DFT results

HSE06@PBE predicts that SrCaHf2O6 (strontium calcium hafnium oxide) (I-42m) (-3.6% (001) biaxial strain) has a calculated smallest valence-to-conduction band gap at the same k-point of 6.019 eV.
PBEsol gives CsCl-type CuZr a DOS near EF (about ±0.2 eV) of 1.321 states/eV per atom, an average Fermi velocity of 3.101 10⁵ m/s, an electron spin polarization in an energy window around EF of -3.70 % and a maximum local spin moment of 0.104 μB.
PBEsol gives CaCu5-type LaCo5 a DOS near EF (about ±0.2 eV) of 1.588 states/eV per atom, an electron spin polarization in an energy window around EF of -79.88 % and a maximum local spin moment of 1.449 μB. As measured, it has an ordered moment of 1.6 μB (for Co, 293 K, time-of-flight neutron powder diffraction).
r²SCAN+D3(BJ) gives AuO2F6 (P-1) (+4.5% biaxial strain in the (001) plane) an atomic volume of 13 A^3/atom. Measurements on unstrained AuO2F6 (P-1) find a volume of 13.27 Å³/atom (diffraction).
PBEsol gives monoclinic dicopper tin trisulfide (+1% (001) biaxial strain) an atomic volume of 20 A^3/atom. In experiments on unstrained Cu2SnS3 (Cc), the volume is 20.06 Å³/atom (293 K, diffraction).
PBE predicts that titanium nitride (TiN) has a DOS near EF (about ±0.2 eV) of 0.429 states/eV per atom and an average Fermi velocity of 6.964 10⁵ m/s.
PBEsol gives BiRuTi2O6 (R3) a DOS near EF (about ±0.2 eV) of 0.342 states/eV per atom.
MS2 predicts that ZrTaC2 (zirconium tantalum carbide) (Fd-3m) (remark: doubtful: it includes the strain energy of another functional's geometry) has a formation energy from the elements of -0.8 eV per atom.
PBE predicts that B1 yttrium nitride has a bulk modulus of 160 GPa.
r²SCAN+D3(BJ)-ATM predicts that CaNTe3 (R-3) has a DOS near EF (about ±0.2 eV) of 0.240 states/eV per atom.
r²SCAN+rVV10 predicts that PbGeO2 (P4/nmm) has a CBM effective mass of 0.37 m₀.
PBE+D3(BJ) predicts that Hf2Pt2SSe7 (P3m1) (+0.75% (0001) biaxial strain) has an atomic volume of 22 A^3/atom.